Computed values

We ran DFT-PBEsol on Vac_S⁰ (next to 5 Pb and 1 Sn) in SnPb₃S₄ (space group No. 65) (32-atom simulation cell) and found that its computed gap between filled and empty levels is 0.000 eV.

We ran r2SCAN+D3(BJ) on As substituting for S (site 1 of 2) in 3R-WS2 (space group R3m) (1 in 24) and found that its lattice constant a is 3.183 Å, its lattice constant c is 18.35 Å, its mean distance from the doped site to its 3 nearest neighbours is 2.533 Å and its change in volume per atom is -0.374 %.

When Cd3Be3S5Se (space group P3m1) is calculated with DFT-HSE06, the computed widest gap near the Fermi level is 2.724 eV and the computed gap between filled and empty levels is 2.724 eV.

When Cd_Al (12-fold site) in Ti₆Pt₇Al₁₆ (space group No. 225) (on 1 of 16 sublattice sites) is calculated with PET-OMat-S (machine-learned potential), the substitution energy is 1.84 eV.

We ran PET-MAD-S 1.6+D3(BJ) (machine-learned potential) on a two-dimensional structure of TiMo₃S₆Se₂ (space group No. 8) (1 ML) and found that its formation energy is -0.99 eV/atom.

We ran DFT-PBE on the (11-20) surface of CoAg (space group R-3m) (8.1 Å film) and found that its work function is 4.13 eV.

We ran PBE+D3(BJ) on a two-dimensional structure of InGaSeTe (space group No. 160) (4-layer slab) (remark: doubtful: the gap is so narrow that the bands may be crossed or inverted) and found that its computed band gap is 0.08 eV.

When Ag_Pb (next to 3 S and 3 Se) in Pb₃SSeTe (space group No. 156) (on 1 of 12 sublattice sites) is calculated with DFT (LDA), the lattice constant a is 4.230 Å, the lattice constant c is 10.50 Å, the mean distance from the doped site to its 6 nearest neighbours is 2.831 Å and the change in volume per atom is -3.306 %.

When Hg4S2SeTe (space group Cm) is calculated with DFT-PBEsol, the formation energy is -0.15 eV/atom.

When TiTaRu₂ (space group No. 123) is calculated with DFT-r2SCAN, the density of states within about 0.2 eV of the Fermi level is 0.709 states/eV per atom and the mean Fermi velocity is 3.438 10⁵ m/s.

We ran DFT-PBE on Ga substituting for Al (site 1 of 2) in Hf3Zr3Al2N2 (space group Amm2) (16.7% Ga) and found that its density of states within about 0.4 eV of the Fermi level is 0.521 states/eV per atom.

We ran DFT (LDA) on the (110) surface of zinc blende ZnS (film thickness 3.8 Å) (remark: doubtful: it includes the strain energy of another functional's geometry) and found that its surface energy is 0.55 J/m2.

We ran r2SCAN+rVV10 on the (100) surface of VNbO₄ (space group No. 44) (film thickness 6.0 Å) and found that its net magnetic moment is 0.33 μB/atom.

When Mo3CrN4 (space group P-3m1) is calculated with DFT-PBE (remark: doubtful), the lattice constant a is 2.838 Å and the lattice constant c is 11.06 Å.

When the (110) surface of zircon-type calcium chromate(VI) (film thickness 5.2 Å) is calculated with MS2 (remark: doubtful), the electron affinity is 4.90 eV.

We ran revPBE on the (10-10) surface of lonsdaleite (C) (space group P63/mmc) (8.7 Å film, hydrogen-capped) (remark: doubtful: it includes the strain energy of another functional's geometry) and found that its surface energy relative to the bulk and H2 molecules is -0.588 J/m².

When Sn₂PbO₄ (space group No. 135) is calculated with DFT-PBEsol, the volume is 17.7 Å³/atom.

When the (101̄0) surface of gallium mononitride (film thickness 11.2 Å) is calculated with HSE06@PBE, the electron affinity is 3.89 eV. In the lab, it shows an electron affinity of 4.06 eV ((10-10) face, scanning tunnelling spectroscopy in vacuum).

We ran DFT-PBE on the (100) surface of CsNa2BO3 (space group Pmmn) (14.7 Å film) and found that its ionization energy is 4.09 eV.

We ran DFT-r2SCAN on the (010) surface of Al₂GaAs₃ (space group No. 44) (film thickness 18.3 Å) and found that its surface energy is 0.89 J/m2.

We ran DFT-PBE on a slab model of the (112̄0) surface of calcium magnesium silicide (thickness: approx. 9 Å, indexing: ordered cell, substitution: Sc for outermost Mg) and found that its density of states within about 0.2 eV of the Fermi level is 0.939 states/eV per atom.

When HfZr₂Ti₂N₅ (space group No. 166) is calculated with PET-MAD-S 1.6 (machine-learned potential), the bulk modulus is 230 GPa.

We ran PET-OMat-S (machine-learned potential) on the (001) surface of indium metal (space group No. 139) (film thickness 11.3 Å) and found that its surface energy is 0.37 J/m2. In experiments on In (I4/mmm), the mean surface energy is 0.674 J/m² (high temperature, near melting point).

We ran DFT-PBEsol on the (010) surface of PtPdGe₂ (space group No. 26) (film thickness 12.3 Å) and found that its surface energy is 1.87 J/m2.